First-principles data

N12 run on Ge2SSe [P3m1], As substituting for S (site 1 of 3), 1 in 12 finished: computed widest gap near the Fermi level = 0.230 eV, computed gap between filled and empty levels = 0.000 eV; vs experiment: undoped Ge2SSe (alloy, Pnma): band gap = 1.28 eV (optical absorption)
r2SCAN meta-GGA run on CrLaO3 [R-3c, No. 167], barium replacing lanthanum, 1 in every 8 substituted finished: substitution energy = 3.02 eV
r²SCAN+SOC run on As3GeIr4La2 [P-4m2, No. 115], gallium replacing germanium, 1 in every 4 substituted finished: density of states within about 0.4 eV of the Fermi level = 0.511 states/eV per atom
r2SCAN meta-GGA run on MoRu4Ni3 [Pmm2], Co substituting for Ru (next to 4 Mo, 4 Ni and 4 Ru), 1 in 16 finished: density of states within about 0.4 eV of the Fermi level = 1.150 states/eV per atom
DD-r²SCANH run on CaHK3O8P2 [C2/m, No. 12] finished: computed widest gap near the Fermi level = 9.439 eV, computed gap between filled and empty levels = 9.439 eV
PBEsol+DMFT run on B2Fe4MnP [Fmmm, No. 69], nickel replacing manganese, 1 in every 4 substituted finished: largest lasting moment of a d shell in the paramagnet = 1.556 μB, largest instantaneous moment of a d shell = 2.364 μB
r2SCAN meta-GGA run on Ca2Mg3Y [P4/mmm], In substituting for Mg (14-fold site), 1 in 12 finished: substitution energy = -1.23 eV
r2SCAN meta-GGA run on F2ILa [R-3m, No. 166], neutral iodine vacancy, 32-atom cell, chemical potentials of the pure elements (remark: doubtful: it includes the strain energy of another functional's geometry) finished: formation energy = 3.56 eV